rutile GeO2, (110)-oriented surface, 9.4 Å thick | DFT (PBEsol) | IP 7.66 eV
SnGe [Pmma], (001) surface, 12.3 Å film, hydrogen-capped | DFT-LDA | IP 4.55 eV
Ca3SrO4 [R-3m, #166], (11-20)-oriented surface, 5.2 Å thick | DFT (PBEsol) | IP 3.20 eV
GaAl2P2N [Imm2], (100) surface, 3.6 Å film | DFT-LDA | IP 5.57 eV
4H-SnS2 [P63mc], sheet, 1 layer | revPBE+D3(BJ) | IP 6.96 eV [experiment: SnS2 (P-3m1): ionisation energy 6.54 eV]
CdTeMoO6 [P-421m, #113], isolated sheet, 2 ML | r2SCAN+rVV10 | IP 8.29 eV
Al2GeSiO7 [Cm], (010) surface, 7.8 Å film | DFT (PBEsol) | IP 7.41 eV
Na3As-type Li3P, (10-10)-oriented surface, 3.6 Å thick | HSE06 hybrid DFT | IP 3.48 eV
AlInN2 [P3m1, #156], (11-20)-oriented surface, 9.8 Å thick | PBEsol+D3 | IP 5.28 eV
PdLi2H4 [I4/mmm, #139], (101)-oriented surface, 7.4 Å thick | DFT (PBE) | IP 5.55 eV
Li5NCl2 [R-3m, #166], (11-20)-oriented surface, 9.0 Å thick | r2SCAN meta-GGA | IP 3.59 eV
CrOCl, neutral Cl vacancy in a sheet, 24-atom cell | DFT-LDA (remark: doubtful) | IP 5.43 eV
In4Se3S, Cd_In (site 4 of 4) in a sheet, 6.25% Cd doping | r2SCAN meta-GGA (remark: doubtful) | IP 6.18 eV
GaInPAs [R3m, #160], (11-20)-oriented surface, 8.1 Å thick | r2SCAN meta-GGA | IP 5.35 eV
portlandite (CaH2O2), isolated sheet, 2 ML | PBE+D3(BJ) | IP 4.82 eV
ScTlS2 [P63/mmc], (11-20) surface, 9.5 Å film | r2SCAN meta-GGA | IP 4.44 eV
SiC [P-6m2, #187], isolated sheet, 3 ML | DFT-LDA | IP 5.45 eV [experiment: SiC (phase not stated): ionisation energy 6.5 eV (approximate value)]
Cd3SSe2 [Imm2], (010) surface, 19.1 Å film | HSE06@PBE | IP 6.33 eV
GaTe, isolated sheet | AM05 | IP 5.11 eV
fergusonite NbYO4, (010)-oriented surface, 10.9 Å thick | DFT (PBEsol) | IP 7.11 eV
ZrTe2, isolated sheet | HSE06 hybrid DFT (remark: doubtful: the k-points may have missed a band edge, or a crossing of bands) | IP 4.97 eV
PtSnSe4, isolated sheet | r2SCAN meta-GGA | IP 5.78 eV
PbSnSeTe [R3m], (11-20) surface, 8.7 Å film | DFT (PBE) | IP 4.63 eV
alpha-MoTe2, isolated sheet, 1 layer thick | SCAN | IP 4.96 eV [experiment: MoTe2 (P63/mmc): ionisation energy 4.9 eV ((0001) face, photoemission)]
AlInSb2 [R3m, #160], (11-20)-oriented surface, 9.1 Å thick | PBE+D3 | IP 4.71 eV
wurtzite ZnO [P63mc], (10-10) surface, 11.2 Å film | DFT (PBEsol) | IP 5.86 eV [experiment: ionisation energy 7.82 eV ((10-10) face)]
Sn3SSe5, isolated sheet | HSE06@PBE (remark: doubtful) | IP 6.66 eV
SnGeBi4Te8 [C2/m, #12], isolated sheet, 2 ML | rev-vdW-DF2 | IP 5.08 eV
Sn3S2Se4 [Cm, #8], isolated sheet, 2 ML | HSE06@PBE (remark: doubtful) | IP 6.30 eV
MgCdSSe [P3m1, #156], (11-20)-oriented surface, 6.3 Å thick | DFT (PBEsol) | IP 6.15 eV
corundum-type Ga2O3, (0001)-oriented surface, 4.5 Å thick | r2SCAN meta-GGA | IP 6.31 eV
beta-GaInO3, (001)-oriented surface, 11.8 Å thick | DFT (PBE) | IP 6.58 eV